{"formula": "w-boron nitride", "xc": "WC", "calculated bandgap [eV]": 5.12, "observed": "BN (phase not stated): band gap = 6.0 eV (indirect)"}
{"formula": "B1 strontium monoselenide", "case": "at 4 GPa", "xc": "GW (G0W0@PBE)", "calculated bandgap [eV]": 3.22, "observed": "SrSe (NaCl type, Fm-3m) at ambient pressure: optical gap = 3.73 eV (300 K, absorption edge)"}
{"formula": "yttrium gallium nitride YGaN₂", "sg": "#156", "case": "-2% biaxial strain in the (0001) plane", "xc": "HSE06@PBE", "calculated bandgap [eV]": 2.11}
{"formula": "rock salt rubidium bromide", "sg": "#225", "case": "at 4.5 GPa", "xc": "DFT (PBE)", "calculated bandgap [eV]": 4.78, "observed": "RbBr (Fm-3m) at ambient pressure: band gap = 7.7 eV (single crystal)"}
{"formula": "rutile SnO2", "sg": "P42/mnm", "case": "+3% biaxial strain in the (001) plane", "xc": "GW (G0W0@PBE)", "calculated bandgap [eV]": 2.08, "observed": "SnO2 (P42/mnm): band gap = 3.7 eV (n-type)"}
{"formula": "magnesium lead selenide Mg₃PbSe₄", "sg": "#215", "case": "on the lattice of Mg3HgSe4", "xc": "mBJ", "calculated bandgap [eV]": 2.09}
{"formula": "zinc cadmium selenide Zn₃CdSe₄", "sg": "#215", "xc": "HSE06@PBE", "calculated bandgap [eV]": 2.06, "observed": "Zn3CdSe4 (alloy, F-43m): band gap = 2.46 eV (film, 15 K, photoluminescence)"}
{"formula": "titanium palladium germanide TiPdGe", "sg": "#216", "xc": "DFT-LDA", "calculated bandgap [eV]": 0.74}
{"formula": "scandium monoselenide", "sg": "#225", "case": "on the lattice of ScS", "xc": "RPBE", "calculated bandgap [eV]": 0.00}
{"formula": "red copper oxide", "sg": "#224", "case": "+1% biaxial strain in the (001) plane", "xc": "HSEsol", "calculated bandgap [eV]": 2.02, "observed": "unstrained Cu2O (Pn-3m): band gap = 2.17 eV (300 K, direct)"}
{"formula": "rock salt caesium fluoride", "sg": "#225", "case": "at 1 GPa", "xc": "TASK", "calculated bandgap [eV]": 7.94, "observed": "CsF (rocksalt, Fm-3m) at ambient pressure: band gap = 9.9 eV"}
{"formula": "Mg2HgSSe2", "sg": "I-4m2", "xc": "HSE06@PBE", "calculated bandgap [eV]": 1.99}
{"formula": "sphalerite zinc monoselenide", "case": "+1% biaxial strain in the (110) plane", "xc": "HSE03", "calculated bandgap [eV]": 2.19, "observed": "unstrained ZnSe (F-43m): band gap = 2.7 eV (bulk)"}
{"formula": "zinc-blende GaSb", "sg": "F-43m", "case": "-2.4% biaxial strain in the (001) plane", "xc": "DFT (PBEsol)", "remark": "doubtful: the gap is so narrow that the bands may be crossed or inverted", "calculated bandgap [eV]": 0.09, "observed": "unstrained GaSb (zincblende, F-43m): band gap = 0.75 eV (300 K, direct)"}
{"formula": "YScNi2Bi2", "sg": "P-4m2", "xc": "HSE06 hybrid DFT", "calculated bandgap [eV]": 0.27}
{"formula": "WTaCSi", "sg": "#25", "xc": "WC", "calculated bandgap [eV]": 0.00}
{"formula": "tungsten titanium nitride WTiN", "sg": "#160", "xc": "DFT (PBEsol)", "calculated bandgap [eV]": 0.00}
{"formula": "Ti-Cu-Ga compound Ti₂CuGa", "sg": "#123", "xc": "DFT (PBEsol)", "calculated bandgap [eV]": 0.00}
{"formula": "H2CdO2", "sg": "P-3m1", "case": "+2% biaxial strain in the (0001) plane", "xc": "GW (G0W0@PBEsol)", "calculated bandgap [eV]": 3.17, "observed": "H2CdO2 (P-3m1): band gap = 4.45 eV (nanostructure, 40 nm, optical absorption)"}
{"formula": "AlBN2", "sg": "P-4m2", "case": "+3% biaxial strain in the (001) plane", "xc": "GW (G0W0@PBE)", "calculated bandgap [eV]": 4.31}
{"formula": "LaAuGe", "sg": "P63mc", "case": "-0.8% uniaxial strain along [0001]", "xc": "r2SCAN+SOC", "calculated bandgap [eV]": 0.00}
{"formula": "GaB₂N₂P", "sg": "#156", "xc": "HSE03", "calculated bandgap [eV]": 1.34}
{"formula": "GaBPSb", "sg": "P3m1", "xc": "WC", "calculated bandgap [eV]": 0.56}
{"formula": "HfSiC₂", "sg": "#160", "case": "+0.5% biaxial strain in the (0001) plane", "xc": "HSE06@PBE", "calculated bandgap [eV]": 2.07}
{"formula": "Sr2NH", "sg": "R-3m", "xc": "DFT (PBEsol)", "calculated bandgap [eV]": 1.74}
{"formula": "Ni3Sn2P2", "sg": "R-3m", "xc": "DFT (PBEsol)", "calculated bandgap [eV]": 0.00}
{"formula": "NaH", "sg": "Fm-3m", "case": "at 3 GPa", "xc": "PBE0@PBE", "calculated bandgap [eV]": 5.75}
{"formula": "zinc-blende ZnS", "sg": "F-43m", "case": "+1.6% biaxial strain in the (001) plane", "xc": "revPBE+D3(BJ)", "calculated bandgap [eV]": 2.19, "observed": "unstrained ZnS (sphalerite, F-43m): band gap = 3.7 eV (0 K)"}
{"formula": "cubic dimagnesium stannide", "xc": "r2SCAN meta-GGA", "remark": "doubtful: the gap is so narrow that the bands may be crossed or inverted", "calculated bandgap [eV]": 0.14, "observed": "band gap = 0.32 eV (antifluorite)"}
{"formula": "NbVB", "sg": "P3m1", "case": "on the lattice of NbVC", "xc": "DFT (PBEsol)", "calculated bandgap [eV]": 0.00}
{"formula": "GaAl2N3", "sg": "I4/mmm", "xc": "PBE0@PBE", "calculated bandgap [eV]": 4.63, "observed": "GaAl2N3 (alloy, P63mc): band gap = 4.87 eV (film, optical transmittance and reflectance)"}
{"formula": "wurtzite zinc monoxide", "sg": "#186", "xc": "GW (G0W0@PBE)", "calculated bandgap [eV]": 1.84, "observed": "band gap = 3.2 eV (300 K)"}